| formula | symmetry | system | theory | remark | result | experiment |
|---|---|---|---|---|---|---|
| ordered Mg0.5Cd0.5Se | I-42d | - | HSE06 | - | C33 63.10 GPa; C44 24.30 GPa; νH 0.346; longitudinal wave velocity of the polycrystalline aggregate 4.031 km s⁻¹; polycrystalline transverse sound velocity 1.954 km s⁻¹; θD from the mean sound velocity 216.3 K | - |
| Au2RhSc | I4/mmm | - | SOGGA | - | density of states within about 0.4 eV of the Fermi energy 0.536 states/eV per atom | - |
| Pt3Sn2SSe9 | P3m1 | neutral Se vacancy (site 7 of 9), 45-atom cell, μi = μi(pure element) | r2SCAN+rVV10 | doubtful: it includes the strain energy of another functional's geometry | formation energy 1.52 eV | - |
| Sn2CdI6 | C2/m | neutral I vacancy (next to 2 Cd and 1 Sn), 27-atom supercell | MGGAC | - | theoretical largest gap near EF 1.625 eV; theoretical energy gap between occupied and unoccupied states 0.000 eV | - |
| Ir2Al8Ge | C2/m | Sn substituting for Al (15-fold site), 6.25% Sn | PBEsol | - | density of states within about 0.4 eV of the Fermi energy 0.224 states/eV per atom | - |
| PbZr3O7 | P21/m | - | r2SCAN | - | a-axis lattice constant 7.065 Å; cell parameter along the b axis 4.005 Å; unit-cell edge length c 11.65 Å; ρ 6.023 g/cm³; average nearest-neighbor distance 2.050 Å; lattice angle β of the conventional cell 97.64 ° | - |
| SiGe2 | C222_1 | - | PBEsol | - | K0 66 GPa | - |
| CrW2TiN2 (110) surface | P4mm | 4.2 Å thick film | r2SCAN | - | work function φ 3.98 eV | - |
| titanium(II) chloride | - | Zr incorporated on the Ti sublattice in a sheet, 1 out of 12 | HSE06 | - | E_vac − E_CBM 3.01 eV | - |
| Cd2Zn2Pd4PtNi3Sc4 | Fmm2 | - | MACE-MPA-0 (machine-learned potential) | - | Voigt–Reuss–Hill shear modulus 29.96 GPa; Hill Young's modulus EH 82.54 GPa; maximum zone-centre phonon frequency ω_max of the modelled cell 236.5 1/cm; Sc2Pt2Pd2ZnCd–Sc2Ni2Pd2ZnCd mixing energy (P-4m2 endmembers as reference) 3.903 meV/atom; νH 0.378; longitudinal wave velocity of the polycrystalline aggregate 4.221 km s⁻¹ | - |
| Rh5Ge3 | Pbam | - | HSE06 | - | formation energy per atom -0.68 eV atom⁻¹ | - |
| Cu16RuCo | C2/m | - | PBEsol | - | magnetic moment per atom 0.09 μB/atom | - |
| Ir4ZrMg3 | P4/mmm | neutral Mg vacancy (site 1 of 3), 32-atom cell, μi = μi(pure element) | PBEsol | - | formation energy 3.90 eV | - |
| Ag5AuSn2 | Amm2 | - | HSE12s | - | mean atomic volume 19.6 Å³/atom | - |
| Ac4Mg4Ge4IBr3 | Pm | - | B3PW91 | - | theoretical band-gap energy 1.81 eV | - |
| orthorhombic perovskite lanthanum gallium oxide | - | Sr incorporated on the La sublattice, 1 out of 8 | RS-DDH | doubtful: the k-mesh, or the interpolation on it, may be too coarse | theoretical largest gap near EF 5.014 eV | undoped LaGaO3 (Pnma): band gap 4.4 eV |
| Cu5AgPt4 | - | slab model of the (101) surface, ~8 Å thick ({501} of the parent tetragonal lattice), outermost Cu replaced by Ni | PBEsol | - | work function φ 5.00 eV | - |
| Sb5Se8 | F-43m | Cl incorporated on the Se sublattice (3-fold site), 1 out of 32 | r2SCAN+SOC | doubtful: the cells may differ in a second way, such as a distortion that only some of them made, so their differences needn't come from the stated change | density of states within about 0.4 eV of the Fermi energy 0.303 states/eV per atom | - |
| CsPSSe2 | Immm | - | PBEsol | - | θD from the mean sound velocity 120.5 K | - |
| ordered SnS0.5Se1.5 | Pmn2_1 | - | PET-OMat-S+D3(BJ) (machine-learned potential) | - | formation energy per atom -0.42 eV atom⁻¹ | - |
| Ti2AlN | P63/mmc | Pb substituting for Ti, 1 in 16 | r2SCAN | - | density of states within about 0.4 eV of the Fermi energy 0.419 states/eV per atom | - |
| CaBaLi2P2 (11-20) surface | P-3m1 | 8.8 Å thick film | HSE06 | - | E_vac − E_CBM 1.83 eV | - |
| Al2Ag3Sc | P6_3/mmc | Ta incorporated on the Sc sublattice, 1 out of 6 | r2SCAN | - | density of states within about 0.4 eV of the Fermi energy 0.417 states/eV per atom | - |
| VSnInBr6 | P312 | - | LC-ωPBE | doubtful: it relaxed to a cell whose proportions differ from the given one's by over 8% | theoretical largest gap near EF 4.736 eV; theoretical energy gap between occupied and unoccupied states 4.736 eV; largest local magnetic moment (spin contribution) 2.686 Bohr magnetons | - |
| ordered Si0.5Ge0.5 (001) surface | C2/m | slab thickness 20.1 Å, H-passivated | HSE06@PBE | doubtful: the cell's symmetry or starting geometry may have kept it from a lower structure | ionization potential (IP) 4.80 eV | - |
| TaRh | Pmma | (100) surface, 6.8 Å film | HSE06 | - | density of states within about 0.2 eV of the Fermi energy 0.953 states/eV per atom | - |
| Be2SrN2 (100) surface | I4/mcm | 11.2 Å thick film | HSE06 | - | E_vac − E_CBM 2.52 eV | - |
| GaZn2NiIr2Zr3 | Cm | neutral Ni-on-Zn antisite, 27-atom cell, μi = μi(pure element) | OFR2 | doubtful: it includes the strain energy of another functional's geometry | formation energy 0.63 eV | - |
| Fe2Nb2O7 | C2/m | (010) surface, 8.1 Å film | HSE06 | - | theoretical band-gap energy 2.95 eV | - |
| Pd3Te2 | Ibam | - | PBEsol | - | theoretical band-gap energy 0.00 eV | - |
| Ag8Ga3 | C2/m | - | r2SCAN | - | density of states within about 0.4 eV of the Fermi energy 0.275 states/eV per atom | - |
| SnZrS2Se2 | Pmn2_1 | 2D slab, layer count 1 | MS-B86bl | doubtful: it includes the strain energy of another functional's geometry | formation energy per atom -0.86 eV atom⁻¹ | - |